Q: What does r2SCAN give for TlI-type AgCl in Cmcm, orthorhombic?
A: The volume is 20 Å³/atom.
Experimentally, AgCl (Fm-3m) has a volume of 21.33 Å³/atom (diffraction).

Q: What does PBE+D3(BJ) give for rhombohedral Al4C3 (+2% uniaxial strain parallel to [0001])?
A: The volume is 12 Å³/atom.
Experiment gives unstrained Al4C3 (R-3m) a volume of 11.42 Å³/atom (diffraction).

Q: What does PBE give for ordered SrZr0.5Hf0.5O3 in P4/mmm, tetragonal?
A: The volume is 14 Å³/atom.

Q: What does PBEsol give for CdIn2O6Sn in P-6m2, hexagonal?
A: The volume is 14 Å³/atom.

Task: estimate the PBEsol result for Ni in Fm-3m, cubic.
Answer: volume 10 Å³/atom
As measured, it has a volume of 10.94 Å³/atom (293 K, diffraction).

Q: What does SevenNet-l3i5 (machine-learned potential) give for CaO6PbSn2 in P4/mmm, tetragonal?
A: The volume is 14 Å³/atom.

Q: What does PBEsol give for cubic SrZrO3 in Pm-3m (at 5 GPa)?
A: The volume is 14 Å³/atom.
As measured, SrZrO3 (Pnma) at ambient pressure has a volume of 13.79 Å³/atom (diffraction).

Task: estimate the PBE result for ordered Hf0.5Ti0.5O2 in Pmn21, orthorhombic (P = 10 GPa).
Answer: volume 11 Å³/atom

Task: estimate the PBE result for Ag3Fe2Pd3 in P4mm, tetragonal.
Answer: volume 16 Å³/atom

Task: estimate the MACE-MPA-0 (machine-learned potential) result for CsSe2O6 in Fd-3m.
Answer: volume 14 Å³/atom

Task: estimate the PBE result for Ba2SbNbO6 in P4/mmm.
Answer: volume 16 Å³/atom

Q: What does RPBE give for ordered In0.75Ga0.25P in R3m, rhombohedral?
A: The volume is 26 Å³/atom.

Task: estimate the r²SCAN+D3(BJ) result for ordered AlP0.5As0.5 in P-4m2, tetragonal.
Answer: volume 21 Å³/atom

Q: What does PBEsol give for AgAl3 in Cmmm, orthorhombic?
A: The volume is 16 Å³/atom.

Q: What does PBEsol give for Na2Mg2CS in P4mm (-1.5% biaxial strain in the (001) plane)?
A: The volume is 18 Å³/atom.

Q: What does r2SCAN give for Co2GeMn in Fm-3m, cubic?
A: The volume is 11 Å³/atom.

Task: estimate the SevenNet-l3i5+D3(BJ) (machine-learned potential) result for ordered InTe0.5Se0.5 in Cm, monoclinic.
Answer: volume 32 Å³/atom

Q: What does PET-MAD-S 1.6 (machine-learned potential) give for tetragonal MoSi2?
A: The volume is 13 Å³/atom.
Experiment gives it a volume of 13.42 Å³/atom (diffraction).

Q: What does MACE-MPA-0 (machine-learned potential) give for AsCdTb in P-6m2, hexagonal?
A: The volume is 23 Å³/atom.

Task: estimate the PBEsol result for Pb2S3Sn in Immm, orthorhombic.
Answer: volume 25 Å³/atom

Q: What does PBE give for BiO4Ta in I41/a, tetragonal?
A: The volume is 14 Å³/atom.
Experimentally, BiO4Ta (Pnna) has a volume of 13.72 Å³/atom (diffraction).

Q: What does PBE give for Ge4TeSe3 in R3m?
A: The volume is 25 Å³/atom.

Q: What does PBEsol give for FeSb in P63/mmc, hexagonal?
A: The volume is 17 Å³/atom.

Q: What does SevenNet-0 (machine-learned potential) give for NbO5Ta in P2/m, monoclinic?
A: The volume is 13 Å³/atom.